First-principles data

post-perovskite MgGeO3, -0.5% biaxial strain in the (001) plane by r²SCAN → calculated minimum vertical band gap 3.720 eV; vs experiment: unstrained MgGeO3 (Pbca): optical gap = 5.68 eV (polycrystal, 295 K, diffuse reflectance)
Rb2SbSeCl5 in I4mm, +3.38% shear strain between [110] and [001] by HSE06 → avg. NN distance rNN 2.706 Å, minimum first-shell coordination distance d_min of Cl 2.454 Å, maximum distance from Cl to its first-shell neighbors 2.458 Å
KH2PO3S in Cm by GW (G0W0 from PBE) → calculated minimum vertical band gap 7.442 eV
Fe3Co3Pt2 in Fmmm by SevenNet-l3i5 (machine-learned potential) (remark: without LO-TO splitting) → highest optical phonon frequency at Γ 272 cm-1
Y3PS2 in C2/m, C2/m order by r²SCAN → D_calc 4.603 g/cc, avg. NN distance rNN 2.763 Å, lattice parameter a 6.828 Å, b lattice parameter 11.84 Å, cell parameter along the c axis 6.849 Å, β angle of the conventional unit cell 109.4 degrees
ordered W0.25Mo0.75STe in P-6m2 by PBEsol+DMFT → calculated band gap Eg 0.00 eV
IrNiCoCu in P3m1 by PBEsol → magnetization M 0.69 μ_B/atom
LiCo3C in Pm-3m by PBEsol (remark: without LO-TO splitting) → highest optical phonon frequency at Γ 685 cm-1
CsPtF6 in R-3m by PET-MAD-S 1.6 (machine-learned potential) → modulus of rigidity (Hill average) 6.32 GPa, Hill Young's modulus EH 16.96 GPa, elastic modulus C11 35.22 GPa, elastic modulus C12 12.40 GPa, elastic modulus C13 6.26 GPa, elastic modulus C33 41.24 GPa
IrGa4Al in I4/mcm, -3.6% biaxial strain in the (001) plane, other dimensions held by PBEsol → calculated band gap Eg 0.00 eV
Sm3InO in Pm-3m by PBEsol → magnetization M 3.54 μ_B/atom
Zr3Co2Cu in P4/mmm by EAM (force field) → modulus of rigidity (Hill average) 43.32 GPa, Hill Young's modulus EH 116.6 GPa, elastic modulus C11 151.9 GPa, elastic modulus C12 113.1 GPa, elastic modulus C13 113.1 GPa, elastic modulus C33 151.1 GPa